DFT results

r2SCAN+rVV10 predicts that the (111) surface of LiNdBi (space group Pnma, orthorhombic) has a surface energy σ of 0.9 J m⁻².
PBE0 predicts that Ca₇ZnF₁₆ (space group F4̄3m, cubic) (NSP calculation) has a ΔEf of -3.9 eV/atom.
When CrN (Fm-3m) is measured, the bulk modulus is 257 GPa (powder, 300 K, synchrotron X-ray diffraction in a large-volume press). r2SCAN gives B1 CrN a compression modulus of 268 GPa.
HSE06 gives BiVO₄ (space group Pbcn, orthorhombic) an optical permittivity ε_opt of 5.02, a lowest optical phonon frequency at Γ of -12 cm-1 and a maximum zone-center phonon frequency with LO-TO splitting of 956 cm-1.